Computed values

LuTaO4 (P2/c), +1.5% uniaxial strain along [100], other dimensions held by GGA-PBE -> energy relative to the unstrained cell 2.136 meV/atom, uniaxial stress, positive in tension 4.001 GPa
c-zirconium(IV) nitride by DFT-LDA -> volume 10.4 Å³/atom; vs lab value: volume 10.94 Å³/atom (diffraction)
cubic perovskite BaRuO3 (Pm-3m), +2% uniaxial strain along [111], other dimensions held by GGA-PBEsol (remark: doubtful) -> density of states within about 0.2 eV of the Fermi level 0.665 states/eV per atom, largest spin moment on one atom 0.697 μB, energy relative to the unstrained cell 4.943 meV/atom
SnHfS$_4$ (P$\bar{4}$m2, #115), keeping the HfTiS$_4$ lattice by GGA-PBEsol -> mean distance to the nearest neighbour 2.455 Å, mean distance from the Sn site to its 4 nearest neighbours 2.486 Å
ZrSi$_4$C$_5$ (R3m, #160) by r²SCAN -> computed band gap 1.23 eV
Ti$_2$YLaO$_6$ (P4/mmm, #123) by GGA-PBE -> volume 12.0 Å³/atom
SnCdS$_2$ (P4mm, #99) by r2SCAN+rVV10 (remark: doubtful) -> density of states within about 0.2 eV of the Fermi level 0.067 states/eV per atom
Al$_3$GaAs$_3$P (R3m, #160) by GFN1-xTB (tight binding) -> elastic constant C44 26.78 GPa, Poisson's ratio (Hill average) 0.294, Vickers hardness (empirical estimate) 4.694 GPa, longitudinal speed of sound in a polycrystal 5.276 km/s, transverse speed of sound in a polycrystal 2.852 km/s, elastic Debye temperature 337.8 K
4H-zinc selenide (P6$_3$mc, #186), ε$_{biax}$ = +3.6% in the (0001) plane by GGA-PBEsol -> volume 23.5 Å³/atom; vs lab value: unstrained ZnSe (F-43m): volume 22.55 Å³/atom (diffraction)
ScV2N2Cl (P-6m2) by PET-OMat-S (machine-learned potential) (remark: without LO-TO splitting) -> highest zone-center phonon frequency 495 cm-1
SnAuNd (P6$_3$mc, #186) by GGA-PBEsol -> density of states within about 0.2 eV of the Fermi level 2.109 states/eV per atom, spin polarisation near the Fermi level 87.67 %, largest spin moment on one atom 3.061 μB
NbSiC$_2$ (P3m1, #156) by MACE-MPA-0 (machine-learned potential) -> volume 12.3 Å³/atom
TaSiC$_2$ (R3m, #160) by PET-OMAD-S (machine-learned potential) -> shear modulus (Hill average) 88.50 GPa, Young's modulus (Hill average) 232.1 GPa, elastic constant C11 360.0 GPa, elastic constant C12 110.8 GPa, elastic constant C13 129.9 GPa, elastic constant C33 388.1 GPa
In6TeSSe4 (Cm), -1.2% biaxial strain in the (001) plane by SevenNet-l3i5+D3(BJ) (machine-learned potential) -> energy relative to the unstrained cell 1.235 meV/atom, mean in-plane stress, positive in tension -0.607 GPa
Mn$_2$ScLiO$_4$ (P4/nmm, #129) by PBE+U -> net magnetic moment 0.00 μB/atom
GaScO$_3$ (R32, #155), ε$_{biax}$ = -2.4% in the (0001) plane by vdW-DF-cx -> computed smallest direct gap 4.117 eV